Simulation summary

α-germanium telluride; DFT (PBEsol) (remark: doubtful: the k-points may have missed a band edge, or a crossing of bands); calculated largest gap near EF 0.570 eV; calculated ε(lowest unoccupied) − ε(highest occupied) 0.570 eV; vs measured: optical gap = 0.8 eV (crystalline, approximate absorption edge, probably Burstein-shifted above the true gap)
Cd2Zn4S3Se3 in Pm, chlorine-on-selenium substitution (Cl_Se) (site 2 of 3), 1 in 6; DFT (r2SCAN); calculated largest gap near EF 1.009 eV; calculated ε(lowest unoccupied) − ε(highest occupied) 0.000 eV
Zn6Se5Te in P3m1; DFT (PBEsol); calculated largest gap near EF 0.463 eV; calculated ε(lowest unoccupied) − ε(highest occupied) 0.463 eV
WMo3SSe7 in Pm, neutral Mo vacancy (site 2 of 3), 24-atom cell; hybrid DFT (HSE06); calculated largest gap near EF 0.400 eV; calculated ε(lowest unoccupied) − ε(highest occupied) 0.400 eV
Mg2GeO4 (magnesium orthogermanate) in Imma, niobium-on-germanium substitution (Nb_Ge), 1 in 4; LDA+U; calculated largest gap near EF 2.574 eV; calculated ε(lowest unoccupied) − ε(highest occupied) 0.000 eV; vs measured: Mg2GeO4 (spinel, Fd-3m): optical gap = 5.1 eV (film, spectroscopic ellipsometry)
In4Al4P5Sb3 in Pm, neutral phosphorus-on-antimony antisite (P_Sb) (next to 1 Al and 3 In), 64-atom cell; RS-DDH+SOC; calculated largest gap near EF 0.824 eV; calculated ε(lowest unoccupied) − ε(highest occupied) 0.824 eV
In5GaP5As in Cm, tellurium-on-phosphorus substitution (Te_P) (site 5 of 5), 1 in 15; hybrid DFT (HSE06); calculated largest gap near EF 1.065 eV; calculated ε(lowest unoccupied) − ε(highest occupied) 0.000 eV
PdAgO2 in C2/m, neutral oxygen vacancy defect (Vac_O) (3-fold site), 24-atom cell; TPSSh; calculated largest gap near EF 0.644 eV; calculated ε(lowest unoccupied) − ε(highest occupied) 0.644 eV
orthorhombic magnesium germanium nitride in Pna21, ruthenium-on-germanium substitution (Ru_Ge), 1 in 8; DFT (LDA) (remark: doubtful); calculated largest gap near EF 1.623 eV; vs measured: MgGeN2 (Pna21): band gap = 4.28 eV (film, optical transmittance)
Cs2MgSnTe4 in I-42m; DFT (PBEsol); calculated largest gap near EF 1.005 eV; calculated ε(lowest unoccupied) − ε(highest occupied) 1.005 eV
SrGa2O4 (strontium gallate) in I-42d; hybrid DFT (HSE06); calculated largest gap near EF 4.625 eV; calculated ε(lowest unoccupied) − ε(highest occupied) 4.625 eV; vs measured: SrGa2O4 (phase not stated): optical gap = 4.7 eV (optical absorption)
RbCu2I3 in Pnma, thallium-on-rubidium substitution (Tl_Rb), 1 in 8; hybrid DFT (HSE06); calculated largest gap near EF 3.584 eV; calculated ε(lowest unoccupied) − ε(highest occupied) 3.584 eV
ilmenite-type magnesium metagermanate, platinum-on-magnesium substitution (Pt_Mg), 1 in 8; hybrid DFT (HSE06); calculated largest gap near EF 3.017 eV; calculated ε(lowest unoccupied) − ε(highest occupied) 3.017 eV; cell spin magnetic moment 2 Bohr magnetons; largest single-site spin moment (m_max) 1.416 Bohr magnetons; vs measured: undoped MgGeO3 (Pbca): optical gap = 5.68 eV (polycrystal, 295 K, diffuse reflectance)
Rb2ZnAsH in P21/m, Ga substituting for Zn, 1 in 6; DFT (r2SCAN) (remark: doubtful); calculated largest gap near EF 0.794 eV
M-type LuTaO4 in C2/c, P substituting for O (4-fold site), 6.25% P; DD-r2SCANH (remark: doubtful); calculated largest gap near EF 2.446 eV
HfTiSi2O8 in Cm, neutral O vacancy (site 2 of 8), 36-atom cell; hybrid DFT (HSE06); calculated largest gap near EF 2.752 eV; calculated ε(lowest unoccupied) − ε(highest occupied) 0.969 eV; cell spin magnetic moment 0.000 Bohr magnetons; largest single-site spin moment (m_max) 0.547 Bohr magnetons
Cd2Hg2SSe3 in Pm, neutral mercury vacancy defect (Vac_Hg) (next to 4 Se), 32-atom cell; hybrid DFT (HSE06); calculated largest gap near EF 0.913 eV; calculated ε(lowest unoccupied) − ε(highest occupied) 0.000 eV
MgZnO2 in Cmmm, Cl substituting for O (site 3 of 4), 1 in 12; DFT (r2SCAN); calculated largest gap near EF 2.219 eV; calculated ε(lowest unoccupied) − ε(highest occupied) 0.000 eV; vs measured: MgZnO2 (alloy, P63mc): band gap = 4.5 eV (film)
Cu2CdGeS4 in I-42m; hybrid DFT (HSE06); calculated largest gap near EF 1.642 eV; calculated ε(lowest unoccupied) − ε(highest occupied) 1.642 eV; vs measured: Cu2CdGeS4 (orthorhombic wurtzite-like, Pmn21): band gap = 2.05 eV (quoted from earlier experiment)
ZrGeO4 in C2/c, Pb substituting for Zr, 1 in 4; mBEEF; calculated largest gap near EF 2.077 eV; calculated ε(lowest unoccupied) − ε(highest occupied) 2.077 eV
ZrVO4 in C2/m; BLYP+U; calculated largest gap near EF 2.377 eV; calculated ε(lowest unoccupied) − ε(highest occupied) 2.377 eV
CaSnO3 (calcium stannate) in R-3, iron-on-tin substitution (Fe_Sn), 1 in 8; DFT (r2SCAN); calculated largest gap near EF 1.338 eV; calculated ε(lowest unoccupied) − ε(highest occupied) 0.000 eV; vs measured: undoped CaSnO3 (R-3): band gap = 4.4 eV (powder, optical absorption)
KVS2O8 in R-3; LC-ωPBE (remark: doubtful); calculated largest gap near EF 9.333 eV
rhombohedral BiFeO3 in R3c; rSCAN; calculated largest gap near EF 1.817 eV; calculated ε(lowest unoccupied) − ε(highest occupied) 1.817 eV